Simulation summary

Crystal; Symmetry; System; Method; Remark; Result; experiment
KIrS2; R-3m; -; PBEsol; -; incompressibility 77 GPa; -
delafossite AgInO2; R-3m; -2% biaxial strain in the (11-20) plane; HSE06; -; ε_zz (z normal to the (11-20) plane) 1.834 %; -
Ir7Ge; Fm-3m; -; SevenNet-l3i5 (machine-learned potential); without LO-TO splitting; highest phonon wavenumber at q = 0 (without LO–TO splitting) 165 cm-1; -
Ba6Ni5O15; R32, No. 155; biaxially strained by +2% in the (10-10) plane, cell otherwise fixed; PET-OMat-S (machine-learned potential); -; "energy relative to the unstrained structure 8.003 meV atom⁻¹; average in-plane stress (tensile positive) 4.246 GPa"; -
TiTaFeCo; F-43m, No. 216; -2% (001) biaxial strain; PBEsol+DMFT; -; "maximum PM-phase persistent d-shell moment 0.545 Bohr magnetons; maximum equal-time d-shell moment 1.724 Bohr magnetons; quasiparticle mass enhancement factor m*/m_b 1.665"; -
3R-copper indium oxide; -; [0001], [11-20] shear strain component = +3.38%; HSE06; -; average electron effective mass 0.46 m_e; -
ZrPo; P63/mmc, No. 194; +0.5% axial strain in the [1-100] direction; PBEsol; -; "DOS near E_F (about ±0.2 eV) 0.332 states/eV per atom; energy relative to the unstrained structure 0.110 meV atom⁻¹; uniaxial stress (tension positive) 0.437 GPa"; -
CsEuTe2; P63/mmc, No. 194; -1.2% axial strain in the [0001] direction; v2-sregTM; -; net spin moment 1.51 μB per atom; -
Sc4ZrCd5; P4/mmm, No. 123; -; HSE06; -; ΔE_f -0.28 eV atom⁻¹; -
Sc5PBi4; Immm, No. 71; -; PBEsol; -; ΔE_f -0.84 eV atom⁻¹; -
CuAsS4; C2/m, No. 12; -; MGGAC; -; DOS near E_F (about ±0.2 eV) 0.175 states/eV per atom; -
trirutile-type nickel tantalate; -; -; MACE-MPA-0 (machine-learned potential); -; atomic volume 11.7 Å³/atom; volume = 11.33 Å³/atom (diffraction)
HgZn5S5Se; P3m1; -; PBEsol; -; average electron effective mass 0.14 m_e; -
beta-acetonitrile (methyl cyanide); -; -; rVV10; doubtful; directionally averaged hole effective mass (harmonic mean) 1.752 m_e; -
HgCd5S4Te2; P3m1; -; BEEF-vdW; -; atomic volume 30.1 Å³/atom; -
Mg4LaAl3; P4/mmm, No. 123; in the unit cell of Mg4LaGa3; PBEsol; -; "second-order elastic constant C33 104.3 GPa; second-order elastic constant C44 38.11 GPa; VRH Poisson's ratio 0.282; longitudinal sound velocity v_l (polycrystalline) 5.992 km/s; transverse sound velocity v_t of the polycrystalline aggregate 3.299 km/s; θ_D from elastic constants 389.9 K"; -